rhombohedral Y₂ScInN₄ in R-3m, #166 was studied in DFT-PBE, where its second-order elastic constant C13 equals 82.66 GPa, its second-order elastic constant C33 equals 323.5 GPa and its second-order elastic constant C44 equals 83.51 GPa.
tetragonal SrPbRu₂O₆ in I-42m, #121 was studied in DFT-r2SCAN (remark: doubtful: it includes the strain energy of another functional's geometry), where its E_form equals -1.63 eV per atom.
Within DFT-PBE, L10 MnGa (at 9 gigapascals) is found to have a mean density of states in a window of roughly ±0.2 eV centred on E_F of 0.449 states/eV per atom, a mean Fermi velocity ⟨v_F⟩ of 5.368 10⁵ m/s, a spin polarization around the Fermi energy of -25.17 % and a maximum local spin moment of 2.377 Bohr magnetons.
orthorhombic Sr₂PbHfO₆ in Pmm2, #25 was studied in MACE-MPA-0 (machine-learned potential), where its average volume per atom equals 15.1 Å³ per atom.
tetragonal La₂MoAl₈ in P4/mmm, #123 was studied in DFT-PBE, where its computed bandgap equals 0.00 eV.
orthorhombic Ti₃NbO₈ in Immm, #71 (at the lattice parameters of Ti₃VO₈) was studied in DFT-PBEsol, where its computed bandgap equals 0.00 eV.
rhombohedral Mo₆Cu₇ in R-3m, #166 (+3% (0001) biaxial strain) was studied in DFT-PBE, where its mean density of states in a window of roughly ±0.4 eV centred on E_F equals 0.838 states/eV per atom.
rock-salt InN in Fm-3m was studied in DFT (LDA) (remark: doubtful), where its mean density of states in a window of roughly ±0.2 eV centred on E_F equals 0.032 states/eV per atom.
Sc2V2PtCu in P4/mmm was studied in DFT-PBEsol, where its mean density of states in a window of roughly ±0.2 eV centred on E_F equals 0.922 states/eV per atom.
Within DFT-PBEsol, Si3C in P3m1 (at 1.5 GPa) is found to have a unit-cell parameter a of 3.344 angstrom, a c-axis length of 17.75 angstrom, a ρ of 2.790 g cm⁻³ and an average nearest-neighbor distance ⟨d_NN⟩ of 2.013 angstrom.
cubic Ga₄Sb₃Bi in P-43m, #215 was studied in DFT-PBE, where its ρ equals 5.758 g cm⁻³, its average nearest-neighbor distance ⟨d_NN⟩ equals 2.707 angstrom, its unit-cell parameter a equals 6.266 angstrom and its smallest separation between any bismuth atom and another atom equals 2.751 angstrom.
Within SevenNet-0 (machine-learned potential), L12 VRh₃ is found to have an average volume per atom of 13.9 Å³ per atom. In the lab, VRh3 (Pm-3m) shows a volume of 13.55 Å³/atom (diffraction).